First-principles data

Ca4SeSF4 in C2/m | LDA | average volume per atom 17.0 Å³/atom
intermetallic AuNi5Sn2 in I4/mmm, No. 139 | LAK | average volume per atom 14.2 Å³/atom
Cu2ZnSnSe4 in I-42m, +2% biaxial strain in the (110) plane | r²SCAN+D3(BJ) | average volume per atom 23.2 Å³/atom; vs lab value: unstrained Cu2ZnSnSe4 (I-42m): volume = 22.93 Å³/atom (diffraction)
BaAg2PtAu in I4mm | optB88-vdW | average volume per atom 23.9 Å³/atom
In5NP4 in I-4 | GFN1-xTB (tight binding) | average volume per atom 24.5 Å³/atom
stannite Cu2ZnGeSe4 in I-42m, No. 121 | LDA | average volume per atom 20.8 Å³/atom; vs lab value: volume = 21.73 Å³/atom (diffraction)
LaZnGe (lanthanum zinc germanide) in Imma, No. 74 | PBEsol | average volume per atom 22.5 Å³/atom
HfTiSe2Te2 in P2/m, No. 10, uniaxial strain ∥ [010]: +1% | LDA | average volume per atom 24.1 Å³/atom
Sc4O2SbTe in P-6m2, No. 187 | vdW-DF2 | average volume per atom 18.5 Å³/atom
TiGe (titanium germanide) in Cmcm, No. 63 | MS-B86bl | average volume per atom 16.1 Å³/atom
Rb2LuAgCl6 (rubidium lutetium silver chloride) in Fm-3m, No. 225 | rSCAN | average volume per atom 29.1 Å³/atom
Mg2Al in P63/mmc | PET-MAD-S 1.6 (machine-learned potential) | average volume per atom 20.1 Å³/atom
In3AlSbAs3 in Amm2 | HSE06 | average volume per atom 28.6 Å³/atom
CaO in P63/mmc | B1WC | average volume per atom 13.5 Å³/atom; vs lab value: CaO (Fm-3m): volume = 13.92 Å³/atom (298 K, diffraction)
Al4SnSiSe2 in I-4, No. 82 | r2SCAN | average volume per atom 25.1 Å³/atom
intermetallic CuSn in P2/m, No. 10 | PET-MAD-S 1.6 (machine-learned potential) (remark: doubtful: it relaxed to a cell whose proportions differ from the given one's by over 8%) | average volume per atom 19.0 Å³/atom; vs lab value: CuSn (P63/mmc): volume = 19.33 Å³/atom (diffraction)
La2CCl in R-3m, No. 166 | MACE-MPA-0 (machine-learned potential) | average volume per atom 23.7 Å³/atom; vs lab value: volume = 23.54 Å³/atom (diffraction)
intermetallic Ru7Rh in Cmm2, No. 35 | PBEsol | average volume per atom 13.3 Å³/atom
Ga7P3As2Sb2 in R3m, No. 160 | GFN1-xTB (tight binding) | average volume per atom 24.7 Å³/atom
intermetallic Ag3Al in Pmm2, No. 25 | MS-B86bl | average volume per atom 16.6 Å³/atom
InAl2PAs2 in Imm2, No. 44, P = 1 GPa | PBEsol | average volume per atom 23.3 Å³/atom
YNi2Zn3 in P6/mmm | SOGGA | average volume per atom 14.7 Å³/atom
Zr3S3SeTe2 in Cm, No. 8, under biaxial strain of +1.5% in the (001) plane | r²SCAN+D3(BJ) | average volume per atom 27.0 Å³/atom
HgZn5S4Te2 in R3, No. 146 | r2SCAN | average volume per atom 23.4 Å³/atom
YAsO2F2 in P-4m2, No. 115 | r2SCAN | average volume per atom 12.7 Å³/atom
Sn2Cd2SeTe3 in Pm, No. 6 | MS0 | average volume per atom 33.4 Å³/atom
Ag3VS3Se in R3m, No. 160 | PBEsol | average volume per atom 25.7 Å³/atom
Cd4Hg2S3TeSe2 in Cm, -3.6% biaxial strain in the (001) plane | Stillinger-Weber (force field) | average volume per atom 26.0 Å³/atom
MgHgSn2AsP3 in P1, No. 1 | PBEsol | average volume per atom 25.6 Å³/atom
ZrSe3 (zirconium selenide) in P2_1/m, No. 11 | rVV10 | average volume per atom 24.8 Å³/atom; vs lab value: volume = 23.89 Å³/atom (diffraction)
Rb2CaCl2Br2 in I4/mmm, No. 139 | r2SCAN | average volume per atom 35.3 Å³/atom
BP in Fmm2 | rVV10 | average volume per atom 17.0 Å³/atom; vs lab value: BP (F-43m): volume = 11.68 Å³/atom (diffraction)